Simulation summary

| Crystal | Symmetry | Theory | Theoretical Eg [eV] | expt. |
|---|---|---|---|---|
| tetragonal LaBi2O4Cl | P4/mmm, #123 | r²SCAN+rVV10 | 1.61 | LaBi2O4Cl (P21/c): band gap 2.79 eV (powder, optical absorption edge) |